optB88-vdW run on orthorhombic aluminum oxychloride (space group Pmmn, orthorhombic) finished: volume = 15.1 Å³/atom; vs lab value: volume 16.71 Å³/atom (diffraction)